Computed values

* SrZrC$_4$ in C2/m: SevenNet-0 (machine-learned potential) volume 14 Å³/atom
* Ag2PdSn in Pm, -1% biaxial strain in the (100) plane: DFT (PBEsol) volume 17 Å³/atom
* MnNi$_2$Ge$_2$ in Cmcm, -3% biaxial strain in the (100) plane: DFT-LDA (remark: doubtful) density of states within about 0.2 eV of the Fermi level 1.446 states/eV per atom, energy relative to the unstrained cell 16.17 meV/atom, mean in-plane stress, positive in tension -6.949 GPa
* WTaTe$_4$ in P$\bar{6}$m2: rev-vdW-DF2 volume 26 Å³/atom
* Li2Ca2SbAs in Pmm2, +1.2% uniaxial strain along [100]: DFT (PBE) longest distance from Ca to its first shell of neighbours 3.478 Å, mean transverse strain -0.122 %
* Ag2H6SeSO10 in P1, in the Na2H6SeSO10 lattice: DFT (PBEsol) mean electron mass 0.58 m_e
* CoPt2Ni in I-4m2: DFT (PBE) net moment 0.8 μB/atom
* Pd in Fm-3m: DFT (PBEsol) (remark: doubtful) Poisson's ratio (Hill average) 0.381, longitudinal speed of sound in a polycrystal 4.794 km/s; vs expt.: Poisson's ratio 0.39 (polycrystal, 295 K), longitudinal speed of sound 4.599 km/s (298 K, quasi-isotropic)